Q: What does GGA-PBEsol give for Hf5Pd2 (I4/mmm)?
A: The volume is 19.4 Å3/atom.

Task: estimate the DFT-LDA result for ordered Mg0.5Hg0.5Se (No. 15).
Answer: volume 22.3 Å3/atom

Q: What does N12 give for KTlO (No. 12)?
A: The volume is 23.8 Å3/atom.
When it is measured, the volume is 23.41 Å³/atom (diffraction).

Q: What does rev-vdW-DF2 give for ordered Si3.5Ge0.5C3 (No. 160)?
A: The volume is 12.2 Å3/atom.

Q: What does PET-OMat-S (machine-learned potential) give for TaMo3Ni2Co2 (No. 42)?
A: The volume is 13.3 Å3/atom.

Task: estimate the GGA-PBEsol result for Fr3CuAg2Bi2 (No. 12).
Answer: volume 37.6 Å3/atom

Q: What does SevenNet-l3i5 (machine-learned potential) give for Mn3Cu2Zn3 (No. 71)?
A: The volume is 13.1 Å3/atom.

Q: What does DFT-LDA give for CaHgAs (No. 12)?
A: The volume is 24.1 Å3/atom.

Q: What does GGA-PBEsol give for Cr2Ru3Cu (No. 123)?
A: The volume is 12.5 Å3/atom.

Q: What does r²SCAN give for LuNbSe4 (No. 15)?
A: The volume is 24.2 Å3/atom.

Task: estimate the r²SCAN result for V2Au2Al3Ga (Fmmm).
Answer: volume 14.9 Å3/atom

Q: What does GGA-PBEsol give for Fe2Cu3Ge (No. 194)?
A: The volume is 12.1 Å3/atom.

Q: What does r²SCAN give for zeta-FeZn13?
A: The volume is 13.9 Å3/atom.
In experiments on it, the volume is 14.66 Å³/atom (293 K, diffraction).

Task: estimate the rVV10 result for C6H3Cl3 (No. 15).
Answer: volume 14.1 Å3/atom

Task: estimate the PET-OMat-S (machine-learned potential) result for Sb4GaAs5 (No. 82).
Answer: volume 28.5 Å3/atom

Task: estimate the r²SCAN result for Na2InBiI6 (No. 146) (under biaxial strain of -1% in the (0001) plane).
Answer: volume 41.5 Å3/atom

Q: What does r²SCAN give for PuF3 (No. 194)?
A: The volume is 13.1 Å3/atom.

Q: What does GGA-PBEsol give for Sc3FeS6 (No. 148) (alternating spin-up and spin-down (0001) planes)?
A: The volume is 19.0 Å3/atom.

Task: estimate the SG4 result for LaZrN2 (R-3m) (+2.25% biaxial strain in the (0001) plane).
Answer: volume 14.6 Å3/atom

Task: estimate the HSE result for double perovskite Ba2ZnUO6.
Answer: volume 14.8 Å3/atom

Q: What does PET-OMat-S+D3(BJ) (machine-learned potential) give for C8H2Cl4O4 (No. 12) (pressurized to 1.5 GPa)?
A: The volume is 13.0 Å3/atom.

Q: What does DFT-LDA give for Sr5Pd (P4/mmm)?
A: The volume is 37.8 Å3/atom.

Task: estimate the r²SCAN result for CuAl2PTe2 (No. 119).
Answer: volume 24.8 Å3/atom

Task: estimate the r²SCAN result for SrP3 (No. 12) (pressurized to 3 GPa).
Answer: volume 21.1 Å3/atom

Task: estimate the HSE result for Y3Ga3Zn2N2 (R-3m).
Answer: volume 19.4 Å3/atom

Q: What does r²SCAN give for Ba2AlPbS6 (P4/mmm)?
A: The volume is 25.3 Å3/atom.

Q: What does SevenNet-l3i5 (machine-learned potential) give for Tl2AgSb (No. 38) (pressurized to 2 GPa)?
A: The volume is 28.3 Å3/atom.

Q: What does HSE give for B4BiAsSb2 (No. 38) (under biaxial strain of +1.6% in the (001) plane)?
A: The volume is 17.7 Å3/atom.

Task: estimate the GGA-PBEsol result for ordered Sc0.6Ga0.4N (No. 119) (under biaxial strain of -1.2% in the (001) plane).
Answer: volume 12.9 Å3/atom

Q: What does PET-OMat-S+D3(BJ) (machine-learned potential) give for Hf2N2O (C2/m) (+2% biaxial strain in the (001) plane)?
A: The volume is 12.0 Å3/atom.

Q: What does r²SCAN give for ordered Sn0.5Ge0.5InP2 (No. 42) (under biaxial strain of -1.5% in the (001) plane)?
A: The volume is 23.9 Å3/atom.

Q: What does rMS-RPBEl give for Mg2Ga6N (No. 225)?
A: The volume is 18.1 Å3/atom.